Calculated properties

## zinc-blende BeSe [F-43m], at 20 GPa
DFT-LDA results
remark: without LO-TO splitting
highest zone-center phonon: 651 cm-1
experiment: BeSe (F-43m): highest zone-centre phonon = 501 cm⁻¹ (film, Raman scattering)

## rock-salt ZnO [Fm-3m]
GGA-PBEsol results
remark: without LO-TO splitting
highest zone-center phonon: 236 cm-1
experiment: ZnO (P63mc): highest zone-centre phonon = 552 cm⁻¹ (the silent B1 mode, at 10 K, by inelastic neutron scattering, on a single crystal)

## TiTaW2 [P4/mmm]
PET-OMAD-S (machine-learned potential) results
remark: without LO-TO splitting
highest zone-center phonon: 269 cm-1

## CdZn2O3 [I-4m2]
GGA-PBEsol results
remark: without LO-TO splitting
highest zone-center phonon: 512 cm-1

## TaNbCN [P3m1]
GGA-PBEsol results
remark: without LO-TO splitting
highest zone-center phonon: 619 cm-1

## B1 lithium chloride, under 2.5 GPa
PET-OMAD-S (machine-learned potential) results
remark: without LO-TO splitting
highest zone-center phonon: 234 cm-1
experiment: LiCl (Fm-3m): highest zone-centre phonon = 201 cm⁻¹ (film, far-infrared transmission)

## rhombohedral aluminum fluoride
GGA-PBEsol results
remark: without LO-TO splitting
highest zone-center phonon: 694 cm-1

## HfTa3C4 [P4/mmm]
PET-MAD-S 1.6 (machine-learned potential) results
remark: without LO-TO splitting
highest zone-center phonon: 625 cm-1

## IrPtNiAl3 [P4mm]
GGA-PBEsol results
remark: without LO-TO splitting
highest zone-center phonon: 403 cm-1

## hcp scandium [P63/mmc], -4.5% uniaxial deformation along [0001], cell otherwise fixed
PET-OMAD-S (machine-learned potential) results
remark: without LO-TO splitting
highest zone-center phonon: 228 cm-1
experiment: unstrained Sc (P63/mmc): highest zone-centre phonon = 230.5 cm⁻¹ (inelastic neutron scattering)

## CaF2-type PtGa2
GGA-PBEsol results
remark: without LO-TO splitting
highest zone-center phonon: 171 cm-1

## tetragonal lanthanum dicarbide [I4/mmm]
GGA-PBEsol results
remark: without LO-TO splitting
highest zone-center phonon: 1650 cm-1

## rock-salt rubidium hydride
PET-OMAD-S (machine-learned potential) results
remark: without LO-TO splitting
highest zone-center phonon: 405 cm-1

## TiNbAl2 [I4/mmm]
GGA-PBEsol results
remark: without LO-TO splitting
highest zone-center phonon: 315 cm-1

## dicalcium nitride [R-3m], +1.5% (0001) biaxial strain, out-of-plane dimension fixed
GGA-PBEsol results
remark: without LO-TO splitting
highest zone-center phonon: 390 cm-1

## hcp yttrium
GGA-PBEsol results
remark: without LO-TO splitting
highest zone-center phonon: 154 cm-1

## rock-salt tantalum carbide [Fm-3m], +1.6% isotropic strain within the (001) plane
GGA-PBE results
remark: without LO-TO splitting
highest zone-center phonon: 567 cm-1

## BaV2H2 [P-3m1]
MACE-MPA-0 (machine-learned potential) results
remark: without LO-TO splitting
highest zone-center phonon: 1639 cm-1

## TiHfCAs [P4/mmm]
SevenNet-0 (machine-learned potential) results
remark: without LO-TO splitting
highest zone-center phonon: 415 cm-1

## sodium bifluoride [R-3m], under 2 GPa
GGA-PBEsol results
remark: without LO-TO splitting
highest zone-center phonon: 1780 cm-1
experiment: NaHF2 (R-3m) at ambient pressure: highest zone-centre phonon = 1500 cm⁻¹ (A2u, HF2 asymmetric stretch, broad band, vibrational and neutron spectroscopy)

## CsCl-type YAu
optB88-vdW results
remark: without LO-TO splitting
highest zone-center phonon: 100 cm-1

## fluorite-type lanthanum dihydride [Fm-3m], -0.5% isotropic strain within the (001) plane
PET-MAD-S 1.6 (machine-learned potential) results
remark: without LO-TO splitting
highest zone-center phonon: 952 cm-1

## WPtGe2 [Fm-3m]
GGA-PBEsol results
remark: without LO-TO splitting
highest zone-center phonon: 194 cm-1

## rock-salt yttrium monosulfide [Fm-3m], +2% strain applied along the [110] axis
PET-OMat-S (machine-learned potential) results
remark: without LO-TO splitting
highest zone-center phonon: 282 cm-1

## InBPSb [R3m]
GGA-PBEsol results
remark: without LO-TO splitting
highest zone-center phonon: 681 cm-1

## CaC2-type barium peroxide, under 2.5 GPa
GGA-PBEsol results
remark: without LO-TO splitting
highest zone-center phonon: 928 cm-1
experiment: BaO2 (I4/mmm) at ambient pressure: highest zone-centre phonon = 843 cm⁻¹ (powder, Raman)

## CaF2-type cobalt disilicide, -0.75% strain applied along the [001] axis
PBE+rVV10L results
remark: without LO-TO splitting
highest zone-center phonon: 338 cm-1

## MgRu2 [Fd-3m]
GGA-PBEsol results
remark: without LO-TO splitting
highest zone-center phonon: 339 cm-1

## NaPb3 [Pm-3m]
r²SCAN results
remark: without LO-TO splitting
highest zone-center phonon: 139 cm-1

## wurtzite MgTe [P63mc]
GGA-PBEsol results
remark: without LO-TO splitting
highest zone-center phonon: 261 cm-1

## Au2CuAl [I-4m2]
r²SCAN results
remark: without LO-TO splitting
highest zone-center phonon: 219 cm-1

## TiSnS4 [I-4]
GGA-PBEsol results
remark: without LO-TO splitting
highest zone-center phonon: 421 cm-1